Simulation summary

Formula & Space group & Case & experiment & Functional & net spin moment [μ_B/atom] \\
\hline
D019 MoCo3 & P63/mmc & +1% biaxial strain in the (0001) plane & - & PBEsol+SOC & 0.20 \\
Co1 Cs1 S2 & Immm & biaxial ε$_{∥}$ = -1.5%, (100) plane & - & r²SCAN & 0.92 \\
Eu1 Ni5 & P6/mmm & - & - & v2-sregTM & 1.38 \\
MnFe & P-6m2 & P-6m2 order with 64% unlike pairs & - & EV93 & 3.11 \\
Ba3 O9 Ru2 Sc1 & P-3m1 & - & - & TM & 0.00 \\
Co3 Mn1 & P6$_{3}$/mmc & biaxial ε$_{∥}$ = +2%, (0001) plane & unstrained Co0.75Mn0.25 (alloy, Fm-3m): saturation moment per atom = 0.5 μB (magnetisation) & r²SCAN & 2.26 \\
SnReS2Se2 & C2/m & - & - & LDA & 0.12 \\
Co1 In2 O6 Ti1 & R3 & - & - & OFR2 & 0.30 \\